- K2ScInO4 (space group P-3m1), 1 + 1 superlattice: SevenNet-0 (machine-learned potential) elastic Debye temperature 449.4 K
- trigonal ZrTiMo2Mg2C2 (space group P3m1), m/n superlattice, m = 2, n = 2: r2SCAN density 5.351 g/cm³, mean distance to the nearest neighbour 2.354 Å, lattice constant a 3.116 Å, lattice constant c 29.79 Å, mean distance from Ti to its 3 nearest neighbours 2.103 Å, mean distance from Zr to its 3 nearest neighbours 2.250 Å
- tetragonal Zr2Si (space group P4/nmm): r2SCAN density of states within about 0.4 eV of the Fermi level 0.683 states/eV per atom, shear modulus (Hill average) 64.83 GPa, Young's modulus (Hill average) 165.3 GPa, elastic constant C11 167.2 GPa, elastic constant C12 105.8 GPa, elastic constant C13 70.65 GPa
- cubic UCo4Sn (space group F-43m): HISS computed band gap 0.0 eV
- monoclinic HfTiCu3 (space group P21/m), m/n superlattice, m = 2, n = 2: PBEsol density 9.600 g/cm³, mean distance to the nearest neighbour 2.584 Å, lattice constant a 6.358 Å, lattice constant b 3.205 Å, lattice constant c 14.16 Å, β of the conventional cell 90.18 °
- trigonal CdZn2BiSb (space group P3m1), m/n superlattice, m = 3, n = 3: rSCAN computed band gap 0.0 eV
- Li4CaPbP2H2 (space group Amm2), 1 + 1 superlattice: r2SCAN mean distance from Ca to its 17 nearest neighbours 3.064 Å
- rhombohedral TaWRu4In2 (space group R-3m), m/n superlattice, m = 1, n = 1: HSE12s computed band gap 0.0 eV
- tetragonal CdTiAl2 (space group P4/mmm): mBEEF formation energy -0.3 eV/atom
- Co2PtPdCuSi (space group Pmm2), 3 + 3 superlattice: MACE-MPA-0 (machine-learned potential) volume 15 Å³/atom
- Cd2TaN3 (space group Cmc21): HSE06 computed band gap 2.2 eV
- tetragonal MnNiSe2 (space group P-4m2): r2SCAN+rVV10 density 6.162 g/cm³, mean distance to the nearest neighbour 2.308 Å, lattice constant a 3.659 Å, lattice constant c 5.467 Å, mean distance from Se to its 4 nearest neighbours 2.308 Å
- Nb3Sb (space group Pm-3n): PBEsol computed band gap 0.0 eV; vs experiment: band gap 0 eV (a metal, no gap)
- orthorhombic WRh2Co (space group Ama2): SevenNet-0 (machine-learned potential) shear modulus (Hill average) 60.50 GPa, Young's modulus (Hill average) 168.3 GPa, Poisson's ratio (Hill average) 0.391, longitudinal speed of sound in a polycrystal 4.981 km/s, transverse speed of sound in a polycrystal 2.106 km/s, elastic Debye temperature 296.6 K
- La4Se3S3 (space group Pm), 1 + 1 superlattice: LDA mean electron effective mass 0.54 m_e
- monoclinic Ir3PtCoNi (space group Pm), m/n superlattice, m = 1, n = 1: PBEsol+DMFT largest lasting moment of a d shell in the paramagnet 1.400 μB, largest instantaneous moment of a d shell 1.820 μB, mass enhancement of the quasiparticles 2.093
- TaMoCu3Ni3 (space group P-6m2), 1 + 1 superlattice: PBEsol formation energy 0.1 eV/atom
- CoIrAl2 (space group P4/mmm), 2 + 2 superlattice: PBEsol spin polarisation near the Fermi level 11.31 %, largest spin moment on one atom 0.255 μB
- tetragonal HfTiGe (space group P4/nmm): PBEsol+DMFT computed band gap 0.0 eV
- tetragonal MnPd4Ni3 (space group I4/mmm): PET-OMat-S (machine-learned potential) shear modulus (Hill average) 62.63 GPa, Young's modulus (Hill average) 165.5 GPa, elastic constant C11 215.3 GPa, elastic constant C12 117.5 GPa, elastic constant C13 134.9 GPa, elastic constant C33 183.8 GPa
- Mg2NiAl (space group P63/mmc): MACE-MPA-0 (machine-learned potential) elastic constant C44 46.84 GPa, highest zone-centre vibration of the computed cell 324.2 cm⁻¹, Poisson's ratio (Hill average) 0.257, longitudinal speed of sound in a polycrystal 6.213 km/s, transverse speed of sound in a polycrystal 3.552 km/s, elastic Debye temperature 459.3 K
- orthorhombic HfZrTiAlN (space group Amm2), m/n superlattice, m = 1, n = 1: r2SCAN density of states within about 0.4 eV of the Fermi level 0.513 states/eV per atom
- orthorhombic La2ZrTiSiGe (space group P222), m/n superlattice, m = 2, n = 2: MACE-MPA-0 (machine-learned potential) formation energy -0.6 eV/atom
- trigonal Sr2H2O2ClBr (space group P3m1): DD-RSH-CAM computed band gap 7.6 eV
- tetragonal Ta6RhSb (space group P-4m2), m/n superlattice, m = 2, n = 2: HSE06 (remark: doubtful: it includes the strain energy of another functional's geometry) formation energy -0.3 eV/atom
- tetragonal Fe2Co4AlGa (space group P4/mmm), m/n superlattice, m = 1, n = 1: MACE-MPA-0 (machine-learned potential) volume 12 Å³/atom
- Ag2ScAlO4 (space group P2/m), 3 + 3 superlattice: HSE06 mean distance from Al to its 6 nearest neighbours 1.946 Å, mean distance from Sc to its 6 nearest neighbours 2.096 Å
- Y2NiRh (space group Pmmn), 2 + 2 superlattice: r2SCAN formation energy -0.5 eV/atom
- tetragonal TiGeO4 (space group I41/amd): QSGW computed band gap 5.6 eV
- monoclinic MnPtSe4 (space group C2/m): HSE03 computed band gap 0.0 eV
- hexagonal CuNi (space group P-6m2), m/n superlattice, m = 1, n = 1: CHGNet 0.3.0 (machine-learned potential) volume 11 Å³/atom
- tetragonal Zr8Cu2AsP (space group P422), m/n superlattice, m = 1, n = 1: r2SCAN density of states within about 0.4 eV of the Fermi level 0.841 states/eV per atom